Calculated properties

With DFT-r2SCAN, we obtain for orthorhombic Zn2AgMgCa (space group #44) an average volume per atom of 21 Å3/atom. With DFT-r2SCAN, we obtain for orthorhombic Rh5FeCr6 (space group #71) an average volume per atom of 14 Å3/atom. Calculations on CaAu2Sn2 (space group P4/nmm) with DFT-r2SCAN yield an average volume per atom of 24 Å3/atom. With DFT-r2SCAN, we obtain for La8Po3O8Se (space group P4/mmm) an average volume per atom of 23 Å3/atom. Calculations on triclinic C15H18N2O4S (space group #2) with r²SCAN+rVV10 yield an average volume per atom of 9 Å3/atom. With DFT-r2SCAN, we obtain for monoclinic Mo5W2Nb5 (space group #12) an average volume per atom of 17 Å3/atom. Calculations on orthorhombic Ba3GeP4 (space group #62) with r²SCAN+rVV10 yield an average volume per atom of 28 Å3/atom. With DFT-r2SCAN, we obtain for tetragonal Ir4YSi2 (space group #136) an average volume per atom of 16 Å3/atom. Calculations on Li3Mg5PbSb3 (space group R3m) with r²SCAN+rVV10 yield an average volume per atom of 25 Å3/atom. Calculations on Fr4AmO4 (space group C2/m) with r²SCAN+rVV10 yield an average volume per atom of 26 Å3/atom. Calculations on orthorhombic Ag2CsCl3 (space group #71) with r²SCAN+rVV10 yield an average volume per atom of 28 Å3/atom. Calculations on trigonal Tc2BaCs3O8 (space group #164) with DFT-r2SCAN yield an average volume per atom of 22 Å3/atom. Calculations on MnAg4Au4 (space group I4/mmm) with DFT-r2SCAN yield an average volume per atom of 17 Å3/atom. With r²SCAN+rVV10, we obtain for triclinic C6H14S2Te (space group #2) an average volume per atom of 11 Å3/atom. Calculations on orthorhombic GaAg3La (space group #63) with DFT-r2SCAN yield an average volume per atom of 22 Å3/atom. With DFT-r2SCAN, we obtain for rhombohedral Pt9LaCa2 (space group #166) an average volume per atom of 19 Å3/atom. Calculations on monoclinic C8H5Cl2NO (space group #14) with r²SCAN+rVV10 yield an average volume per atom of 12 Å3/atom. With DFT-r2SCAN, we obtain for triclinic Sn4Rb2O7 (space group #2) an average volume per atom of 18 Å3/atom. With DFT-r2SCAN, we obtain for trigonal Al2Ga7 (space group #162) an average volume per atom of 17 Å3/atom. Calculations on SrCa2N2 (space group P-3m1) with DFT-r2SCAN yield an average volume per atom of 18 Å3/atom. With DFT-r2SCAN, we obtain for tetragonal Sn3Ni4MgLa2 (space group #115) an average volume per atom of 20 Å3/atom. Calculations on monoclinic USc2Rb2Te6 (space group #12) with r²SCAN+rVV10 yield an average volume per atom of 37 Å3/atom. Calculations on La6In5Bi (space group Immm) with DFT-r2SCAN yield an average volume per atom of 31 Å3/atom. With DFT-r2SCAN, we obtain for Dy5Pd2In4 (space group Pbam) an average volume per atom of 24 Å3/atom. Calculations on orthorhombic HgLiK2Cl5 (space group #36) with r²SCAN+rVV10 yield an average volume per atom of 25 Å3/atom. Calculations on cubic InTiRh2 (space group #225) with DFT-r2SCAN yield an average volume per atom of 16 Å3/atom. Calculations on TlPuSn2I8 (space group P2/m) with r²SCAN+U yield an average volume per atom of 45 Å3/atom. Calculations on cubic Al2CuTa3C (space group #227) with DFT-r2SCAN yield an average volume per atom of 14 Å3/atom. With r²SCAN+rVV10, we obtain for triclinic AgSbH2F8 (space group #2) an average volume per atom of 13 Å3/atom. With r²SCAN+rVV10, we obtain for C4H8N2O2S (space group P-1) an average volume per atom of 9 Å3/atom. As measured, C4H8N2O2S (P-1) has a volume of 9.64 Å³/atom (173 K, diffraction). With r²SCAN+rVV10, we obtain for orthorhombic TlCs2Br5 (space group #62) an average volume per atom of 37 Å3/atom. In experiments on it, the volume is 37.94 Å³/atom (diffraction). With DFT-r2SCAN, we obtain for tetragonal RuMnTa6 (space group #139) an average volume per atom of 16 Å3/atom.